Calculated properties

| Crystal | Space group | System | measured | Theory | Remark | Result |
|---|---|---|---|---|---|---|
| CuFeS2 | I-42d | - | - | r²SCAN | without LO-TO splitting | highest Γ-point phonon frequency 361 1/cm |
| orthorhombic cadmium monoantimonide | Pbca, #61 | - | - | MS2 | - | aggregate shear modulus 19.9 GPa; polycrystalline elastic modulus E 52.4 GPa; polycrystalline Poisson's ratio ν 0.317; elastic stiffness constant C$_{11}$ 72.4 GPa; elastic stiffness constant C$_{12}$ 36.3 GPa; elastic stiffness constant C$_{13}$ 29.8 GPa |
| calcite-type iron(III) borate | - | - | - | r²SCAN | with HSE06's ε∞ | highest zone-center phonon frequency with LO-TO splitting 1388 1/cm |
| kesterite Cu2ZnGeS4 | I-4 | on the r2SCAN structure | band gap = 2.25 eV (single crystal, spectroscopic ellipsometry at room temperature) | PBE0 | - | theoretical bandgap energy 2.57 eV |
| AlN | F-43m | - | AlN (hexagonal, P63mc): formation enthalpy = -318 kJ/mol (298 K) | SCAN | - | formation energy -1.64 eV per atom |
| CdSiP2 | I-42d | - | band gap = 2.2 eV (chalcopyrite, 298 K) | r²SCANh | - | theoretical bandgap energy 2.07 eV |
| tetragonal lanthanum tetraboride | P4/mbm, #127 | - | - | PET-OMATPES (a learned potential that was trained on r²SCAN), at its own relaxed structure and not DFT's | - | formation energy -0.64 eV per atom |
| rutile-type iridium(IV) oxide | - | - | a = 4.49, c = 3.14 Å (rutile) | BEEF-vdW | - | a 4.551 Å; lattice parameter c 3.194 Å |
| CdCl2-type cobaltous chloride | R-3m, #166 | - | a = 3.54 Å (CdCl2 type) | PBE0 | - | a 3.581 Å; lattice parameter c 19.801 Å |
| monoclinic gallium bromide | P2$_{1}$/c, #14 | - | - | PBE+D3 | - | a 8.907 Å; cell parameter along the b axis 5.591 Å; lattice parameter c 10.992 Å; interaxial angle β 107.68 degrees |
| ZB indium monoarsenide | - | - | zone-centre TO phonon = 217 cm⁻¹ (bulk) | PET-OMat, harmonic, on a structure that the potential relaxed and DFT didn't | - | zone-center transverse-optic mode frequency ω$_{TO}$ 199 1/cm |
| tetragonal scheelite bismuth vanadium tetraoxide | I4$_{1}$/a, #88 | at the r2SCAN geometry | - | r²SCANh | - | theoretical E$_{g}$^dir 3.20 eV |
| CsCl-type GdRh | - | - | formation enthalpy = -140 kJ/mol (give or take 0.022, by direct synthesis calorimetry) | B3LYP | - | formation energy -1.03 eV per atom |
| fluorite-type AuIn$_{2}$ | - | - | formation enthalpy = -18 kcal/mol (298.15 K) | B3LYP | - | formation energy -0.30 eV per atom |
| anti-NiAs-type chromium(I) hydride | - | - | - | SCAN | - | aggregate shear modulus 106 GPa; polycrystalline elastic modulus E 233 GPa; polycrystalline Poisson's ratio ν 0.0973; elastic stiffness constant C$_{11}$ 229 GPa; elastic stiffness constant C$_{12}$ 13.8 GPa; elastic stiffness constant C$_{13}$ 42.6 GPa |
| orthorhombic neodymium scandium oxide | Pnma, #62 | - | - | AM05 | - | B$_{0}$ 168 GPa |
| rhombohedral cobaltous carbonate | R-3c, #167 | - | volume = 9.39 Å³/atom (diffraction) | HSE | - | atomic volume 9.4 Å^3/atom |
| orthorhombic GeS | Pnma | - | formation enthalpy = -69 kJ/mol (orthorhombic) | revPBE | it relaxed far from the starting structure | formation energy -0.23 eV per atom |
| chalcopyrite-type zinc silicon diphosphide | - | - | electronic permittivity = 9.6 (in the basal plane) | B3LYP | - | ion-clamped dielectric constant 8.78 |
| tetragonal indium metal | I4/mmm, #139 | - | C33 = 44.9 GPa (tetragonal, single crystal), C44 = 6.6 GPa (tetragonal), C66 = 12.2 GPa (tetragonal, single crystal, 300 K, adiabatic) | GGA-PBEsol | - | elastic stiffness constant C$_{33}$ 52.7 GPa; elastic stiffness constant C$_{44}$ 6.1 GPa; elastic stiffness constant C$_{66}$ 6.7 GPa |
| half-Heusler LaPdBi | - | - | a = 6.82 Å | rVV10 | - | a 7.015 Å |
| hexagonal cupric selenide | - | - | volume = 19.31 Å³/atom (diffraction) | revTPSS | - | atomic volume 19.7 Å^3/atom |
| A15 Cr3Ga | Pm-3n | - | formation enthalpy = -47.2 kJ/mol (powder, 298 K, direct synthesis calorimetry) | revPBE | - | formation energy -0.01 eV per atom |
| zinc-blende indium monophosphide | F-43m, #216 | - | shear modulus = 33 GPa, Young's modulus = 89 GPa, Poisson's ratio = 0.36, C11 = 101.1 GPa (zincblende, 300 K), C12 = 57.6 GPa (cubic ZnS structure) | BEEF-vdW | - | aggregate shear modulus 30.5 GPa; polycrystalline elastic modulus E 77.7 GPa; polycrystalline Poisson's ratio ν 0.275; elastic stiffness constant C$_{11}$ 84.3 GPa; elastic stiffness constant C$_{12}$ 44.1 GPa; elastic stiffness constant C$_{13}$ 44.1 GPa |
| alpha-dicobalt silicide | - | - | - | revPBE+D3 | - | magnetic moment per atom 0.15 Bohr magnetons per atom |
| CaSnO3 | Pnma | - | volume = 12.42 Å³/atom (diffraction) | BLYP | - | atomic volume 13.2 Å^3/atom |
| RbClO3 | R3m | - | a = 6.089, c = 8.174 Å | vdW-DF2 | - | a 6.149 Å; lattice parameter c 8.345 Å |
| C14 LaOs$_{2}$ | - | - | a = 5.419, c = 9.083 Å (MgZn2 type (C14)) | BLYP | - | a 5.456 Å; lattice parameter c 9.513 Å |
| tetragonal Rh$_{2}$VSn | I4/mmm, #139 | - | a = 4.062, c = 7.291 Å (diffraction) | OFR2 | - | a 4.044 Å; lattice parameter c 7.289 Å |
| trigonal barium magnesium niobium oxide | P-3m1, #164 | - | - | revPBE+D3 | - | formation energy -2.92 eV per atom |
| monoclinic lanthanum orthovanadate | P2$_{1}$/c, #14 | - | highest zone-centre phonon = 882 cm⁻¹ (single crystal, polarized Raman) | r²SCAN+D3 | without LO-TO splitting | highest Γ-point phonon frequency 901 1/cm |
| monoclinic disodium trititanate | P2$_{1}$/m, #11 | - | - | r²SCAN | the highest of several in any direction | ω$_{LO}$(Γ) 955 1/cm |